Calculated properties

Q: What does DFT (r2SCAN) give for fluorite-type barium fluoride?
A: The computed minimum vertical band gap is 7.453 eV.
Experimentally, BaF2 (Fm-3m) has a smallest direct gap of 11.0 eV (fluorite, single crystal, Γ15-Γ1 interband transition, above exciton peak, reflection spectra).

Task: estimate the PET-OMAD-S (machine-learned potential) result for Bi2VPO8 (I-4).
Answer: incompressibility 137 GPa

Q: What does HSE06@PBE give for LiBiSn2O6 (R3) (pressurized to 8 GPa)?
A: The computed band gap is 3.36 eV.

Task: estimate the DFT (PBE) result for CdZnGe2O6 (R3).
Answer: computed minimum vertical band gap 1.814 eV

Task: estimate the PBE+D3(BJ) result for TaSbI (P-6m2).
Answer: V/N 25.3 Å³ per atom

Task: estimate the DFT-LDA result for La2ZnSnO6 (R-3).
Answer: E_form -2.74 eV/atom

Task: estimate the GFN1-xTB (tight binding) result for rutile TiO2 (P42/mnm) (-0.8% uniaxial strain along [001]).
Answer: harmonic average of the effective mass of holes over crystal directions 0.872 m_0, E_strained − E_unstrained 0.482 meV atom⁻¹ and uniaxial stress (tension positive) -2.051 GPa
Measurements on unstrained TiO2 (anatase, I41/amd) find a hole mass of 0.8 m_e (298 K).

Q: What does PBE+D3(BJ) give for LiPSe2 (Cc)?
A: The computed minimum vertical band gap is 0.728 eV.

Q: What does WC give for La2FeAlO6 (P4/mmm) (remark: doubtful: it includes the strain energy of another functional's geometry)?
A: The E_form is -3.12 eV/atom.

Q: What does rev-vdW-DF2 give for ordered In0.5Ga0.5Se (Cm)?
A: The E_form is -0.51 eV/atom.

Task: estimate the GW (G₀W₀@PBE) result for alpha-quartz silicon dioxide (P3221).
Answer: computed minimum vertical band gap 9.347 eV
When SiO2 (P42/mnm) is measured, the optical gap is 8.75 eV (single crystal, 290 K, optical absorption threshold).

Q: What does DFT (PBEsol) give for Ni4AlAs3 (P-6m2) (ε_[0001] = -0.5%, uniaxial)?
A: The a is 3.617 Å, the lattice parameter c is 9.699 Å, the mass per unit volume is 7.353 g/cm3, the mean NN distance is 2.385 Å, the smallest first-neighbour distance of nickel is 2.358 Å and the maximum first-shell Ni–neighbour separation r_max is 2.466 Å.

Q: What does DFT (PBE) give for BaSrBi (Imm2)?
A: The maximum first-shell Bi–neighbour separation r_max is 3.819 Å.

Task: estimate the GW (G₀W₀@PBEsol) result for Ca3CdO4 (Cmmm) (ε_[100] = -1.5%, uniaxial).
Answer: computed minimum vertical band gap 4.465 eV

Task: estimate the hybrid DFT (HSE06) result for a 2D slab of ordered Hf0.75Ti0.25Se2 (uniaxial strain εyy = -0.5%, y in-plane and ⊥ shortest lattice vector).
Answer: computed band gap 0.90 eV

Task: estimate the GW (G₀W₀@PBE) result for Sc2InGaN4 (P3m1) (lattice fixed to that of Sc2InAlN4).
Answer: computed minimum vertical band gap 2.147 eV